DFT results

At the r²SCAN level, a Zr substitutional on Ta in PdTa (P4/nmm, no. 129) (1 of 16 replaced) shows an electronic density of states near the Fermi level (within about 0.4 eV) of 0.514 states/eV per atom.
According to r²SCAN, the (101) surface of KRh2As2 (I4/mmm) (11.4 Å film) has a specific surface energy of 0.94 J/m2.
According to GGA-PBEsol, Cr₃Fe₂Mo (Amm2, no. 38) has an electronic density of states near the Fermi level (within about 0.4 eV) of 0.895 states/eV per atom, a near-E_F spin polarization of 6.98 % and a max. atomic spin moment m_s of 2.117 Bohr magnetons.
According to SCAN+rVV10, a Br substitutional on Se in Ag₃NO₃Se (R3c, no. 161) (1 of 4 replaced) has a total spin moment per cell of 1 Bohr magnetons and a max. atomic spin moment m_s of 0.193 Bohr magnetons.
According to r²SCAN, the (100) CuPd₂Zr surface (Pmmn, no. 59) (9.1 Å slab) has an average nearest-neighbor distance of 2.701 Å, a geometric slab thickness excluding atomic radii of 6.873 Å and a shortest interatomic distance of 2.689 Å.
According to r²SCAN, AlBInP₃ (Imm2, no. 44) has a lowest zone-centre optic mode frequency (negative when imaginary) of 87.15 cm⁻¹.
According to r²SCAN, a Ta substitutional on Bi in rhombohedral bismuth(III) selenide (R-3m, no. 166) (1 of 14 replaced) (remark: doubtful: the moment doesn't fit the electron count, so bands are partly filled on this k-mesh) has a total spin moment per cell of 1.5 Bohr magnetons and a max. atomic spin moment m_s of 0.795 Bohr magnetons.
At the HSE03 level, the (110) CaLa₄Mg₅ surface (P4/mmm, no. 123) (11.1 Å slab) shows a calculated VBM–CBM gap of 0.00 eV.
At the r2SCAN+D3(BJ) level, GeSSe (P2₁/c, no. 14) shows an atomic volume of 25.7 A^3/atom.
At the GGA-PBEsol level, the (010) Ni₃O₆Tl surface (C2/m, no. 12) (16.9 Å slab) shows an electronic density of states near the Fermi level (within about 0.2 eV) of 0.504 states/eV per atom, a near-E_F spin polarization of -30.43 % and a max. atomic spin moment m_s of 0.570 Bohr magnetons.
At the HSE06 level, the (11-20) Al₃As₂GaSb₂ surface (P3m1, no. 156) (4.2 Å slab) shows an average nearest-neighbor distance of 2.455 Å, a geometric slab thickness excluding atomic radii of 2.888 Å and a shortest interatomic distance of 2.397 Å.
At the r²SCAN level, a (110) slab of scandium niobate (ScNbO₄) (C2/m, no. 12) (7.4 Å slab) shows an E_vac − E_CBM of 3.20 eV.
According to HSE06, a La substitutional on Ba in MgZn2-type BaMg₂ (1 of 12 replaced) (remark: doubtful: it includes the strain energy of another functional's geometry) has a substitution energy E_sub of 0.08 eV.
According to HSE06, Zr4TiSn3O16 (Pmm2) has an atomic volume of 12.2 A^3/atom.
According to r²SCAN, Fe2Pt2PdNi2 (C2/m) has a shortest interatomic distance of 2.551 Å.
According to r2SCAN+D3(BJ), the neutral Si vacancy (site 2 of 3) in GeNbSi₃Ti₃ (Pm, no. 6) (relative to the pure elements, supercell of 32 atoms) has an energy of formation of 2.32 eV.
According to HSE03, the (110) Au₃CaSn₃ surface (P2₁/m, no. 11) (8.0 Å slab) has an E_vac − E_F of 3.97 eV.
At the HSE06 level, the (010) surface of Ba2HgAsSb (P21/m) (14.1 Å film) shows a specific surface energy of 0.57 J/m2.
According to r²SCAN, Au₃Bi₂Sn₂ (C2/m, no. 12) has an electronic density of states near the Fermi level (within about 0.2 eV) of 0.364 states/eV per atom.
At the r2SCAN+D3(BJ) level, a Sb substitutional on Zn (next to 2 Br and 2 Cl) in BrCl₃Zn₂ (Pmm2, no. 25) (1 of 8 replaced) shows a substitution energy E_sub of 2.82 eV.
According to LAK, the neutral Na vacancy in CsNaSe (P4/nmm, no. 129) (relative to the pure elements, supercell of 24 atoms) (remark: doubtful: it includes the strain energy of another functional's geometry) has an energy of formation of 2.89 eV.
At the HSE06 level, the (001) surface of IrPt (I41/amd) (15.5 Å film) shows an E_vac − E_F of 5.78 eV.
At the r²SCAN level, GaIn₄P₂Sb₃ (C2, no. 5) shows a calculated VBM–CBM gap of 0.00 eV.
At the optB88-vdW level, the neutral Sn vacancy (site 3 of 4) in Cu₂Sn₇Sr₃ (P2/m, no. 10) (simulation box of 24 atoms) shows an electronic density of states near the Fermi level (within about 0.4 eV) of 0.403 states/eV per atom.
According to GGA-PBEsol, a Sr substitutional on Ca (7-fold site) in calcium digermanide (CaGe₂) (P-3m1, no. 164) (1 of 12 replaced) has an electronic density of states near the Fermi level (within about 0.4 eV) of 0.229 states/eV per atom.
According to r2SCAN+D3(BJ), the neutral P vacancy (next to 4 Ga) in AlGa₃P₄ (I2₁2₁2₁, no. 24) (simulation box of 32 atoms) (remark: doubtful) has a total spin moment per cell of 0.938 Bohr magnetons.
According to r²SCAN, a Li substitutional on Cd in Bi₂CdRa₂ (C2/c, no. 15) (1 of 6 replaced) has a lattice constant a of 10.66 Å, a lattice parameter b of 15.05 Å, a unit-cell parameter c of 7.422 Å, a ⟨d⟩ from the doped site to its 4 NNs of 3.015 Å and a ΔV/V (per-atom volumes) of -0.592 %.
At the r²SCAN level, Na₆OTe₂ (P-3m1, no. 164) shows a lattice constant a of 6.813 Å and a unit-cell parameter c of 5.200 Å.
At the r²SCAN level, AlIn₄P₃Sb₂ (Imm2, no. 44) shows a calculated density of 4.910 g/cc, an average nearest-neighbor distance of 2.545 Å, a lattice constant a of 4.278 Å, a lattice parameter b of 21.66 Å, a unit-cell parameter c of 6.006 Å and an average nearest-neighbor distance around In (CN = 4) of 2.685 Å.
According to PET-OMat-S (machine-learned potential), the (100) CeCoGe₃ surface (I4mm, no. 107) (4.3 Å slab) has a specific surface energy of 0.89 J/m2.
According to r²SCAN, a N substitutional on O in At₂Bi₃LiO₄ (C2, no. 5) (1 of 12 replaced) has a substitution energy E_sub of 4.19 eV.
At the HSE06 level, the (10-10) CoSn surface (P6₃/mmc, no. 194) (6.7 Å slab) shows a calculated VBM–CBM gap of 0.00 eV. Experiment gives bulk CoSn (P6/mmm) a band gap of 0 eV (metallic, no gap).